NiAl2 (space group P-3m1) (-1.6% uniaxial strain along [0001]) was studied in DFT-PBEsol, where its softest optical mode frequency at q = 0 (negative if unstable) equals 179.2 cm⁻¹.
A sheet of tungsten(IV) selenide was studied in PET-OMAD-S (machine-learned potential), where its heat of formation equals -0.47 eV per atom.
Within DFT-PBE, BaCaO6Zr2 (space group Imm2, no. 44) (-2.25% uniaxial strain along [100], other dimensions held) is found to have an avg. NN distance r_NN of 2.175 Å, a min. O–1NN distance of 2.077 Å and a d_max from O to its first coordination shell of 2.147 Å.
Cl12MoPb2Pt (space group C2/m, no. 12) was studied in DFT-PBE, where its net magnetization equals 0.12 μ_B/atom.
PbMgS2 (space group R3m) was studied in vdW-DF-cx, where its calculated band gap E_g equals 1.26 eV.
CsF4H2K (space group I422, no. 97) (+0.8% biaxial strain in the (001) plane) was studied in PET-OMat-S+D3(BJ) (machine-learned potential), where its V/N equals 16.7 Å^3/atom.
Within rev-vdW-DF2, super-tetragonal bismuth iron oxide (+0.8% biaxial strain in the (001) plane) is found to have a V/N of 13.2 Å^3/atom. As measured, unstrained BiFeO3 (R3c) has a volume of 12.36 Å³/atom (296 K, diffraction).
Within DFT-PBE, KF (space group Fm-3m) (remark: doubtful) is found to have a hole effective mass (harmonic mean over directions) of 2.761 m0.
Within DFT (LDA), hexagonal GST147 is found to have a heat of formation of -0.12 eV per atom. Measurements on it find a formation enthalpy of -135.32 kJ/mol (layered tetradymite-like, 298 K, silver-saturated, extrapolated from 455-505 K, EMF of galvanic cells).
Within DFT-PBEsol, As5In8P3 (space group Pm, no. 6) (+1% biaxial strain in the (001) plane) is found to have a V/N of 27.5 Å^3/atom.
Within DFT-PBEsol, BaO6PbSn2 (space group P4/mmm, no. 123) is found to have an electron band mass of 0.22 m0.
Ba2NbO6Ti (space group P4/mmm, no. 123) (+5.4% shear strain between [100] and [001]) was studied in DFT-PBEsol, where its D(E) averaged from about 0.2 eV below to about 0.2 eV above E_F equals 0.199 states/eV per atom, its strain energy per atom equals 12.58 meV/atom and its shear stress equals 5.700 GPa.